DFT results

When dilithium trisulfide (Cmc2<sub>1</sub>) is calculated with PET-MAD-S 1.6 (machine-learned potential), the G<sub>VRH</sub> is 15.38 GPa, the modulus of elasticity (Hill average) is 38.60 GPa, the isotropic Poisson ratio (VRH) is 0.255, the longitudinal wave velocity of the polycrystalline aggregate is 4.923 km/s, the polycrystalline transverse sound velocity is 2.823 km/s and the Debye temperature from elastic constants is 350.3 K.

We ran vdW-DF-cx on indium(II) selenide (P6<sub>3</sub>/mmc) and found that its heat of formation is -0.47 eV/atom. When InSe (phase not stated) is measured, the formation enthalpy is -28 kcal/mol (298 K).

When ZnSb4 (P21/c) (on the lattice of CdSb4) is calculated with SCAN (remark: doubtful), the DOS near E<sub>F</sub> (about ±0.2 eV) is 0.059 states/eV per atom.

When CSi2O6 (C2) is calculated with SevenNet-l3i5 (machine-learned potential), the heat of formation is -2.12 eV/atom.

We ran PET-OMat-S+D3(BJ) (machine-learned potential) on Cs<sub>2</sub>MnS<sub>2</sub> (Ibam) (uniaxial strain ∥ [001]: -2%) and found that its volume per atom is 32.0 A^3/atom. Experiment gives unstrained Cs2MnS2 (Ibam) a volume of 33.54 Å³/atom (diffraction).

When ordered In<sub>0.5</sub>Ga<sub>0.5</sub>S (P-6m2) is calculated with LDA, the electron band mass is 0.14 mₑ.

When BaLaBiI8 (C2) is calculated with GGA-PBEsol, the m<sub>h</sub>* (harmonic average over directions) is 0.808 mₑ.

When otavite (CdCO3) (R-3c) is calculated with MACE-MPA-0 (machine-learned potential), the lowest ω<sub>opt</sub>(Γ) (< 0 if imaginary) is 90.75 1/cm.

When Ga<sub>3</sub>PAs<sub>2</sub> (Cc) ((010) plane strained biaxially by +0.75%) is calculated with PET-OMat-S+D3(BJ) (machine-learned potential), the E(ε) − E(0) is 1.215 meV atom⁻¹ and the average of the two in-plane principal stresses (tension taken as positive) is 1.140 GPa.

When NiCd4 (I4/mmm) is calculated with GGA-PBE, the heat of formation is 0.11 eV/atom.

We ran GGA-PBE on ZnLa2P2Te (P-6m2) and found that its lowest ω<sub>opt</sub>(Γ) (< 0 if imaginary) is 36.07 1/cm and its ⟨ε<sub>∞</sub>⟩ is 8.229.

When Cs<sub>4</sub>TlF<sub>5</sub> (C2/m) is calculated with GGA-PBE (remark: doubtful), the electron band mass is 1.10 mₑ.

We ran GGA-PBE on InAlO<sub>3</sub> (R3m) (uniaxial ε_[0001] = +1.6%, ε<sub>⊥</sub> = 0) and found that its calculated lowest direct band-gap energy E<sub>dir</sub> is 2.172 eV.

We ran r²SCAN on Pt (Fm-3m) and found that its bulk modulus B<sub>0</sub> is 273 GPa. In the lab, it shows a bulk modulus of 273 GPa (300 K, isothermal, Vinet equation-of-state fit to shock and static data).

We ran GGA-PBE on ordered In<sub>0.5</sub>Ga<sub>0.5</sub>AlO<sub>3</sub> (R3) ((0001) plane strained biaxially by +0.8%) and found that its calculated lowest direct band-gap energy E<sub>dir</sub> is 2.822 eV.

We ran GGA-PBE on ZnAl2O4 spinel (Fd-3m) (+3% biaxial strain in the (001) plane) and found that its E(ε) − E(0) is 13.32 meV atom⁻¹ and its average of the two in-plane principal stresses (tension taken as positive) is 7.261 GPa.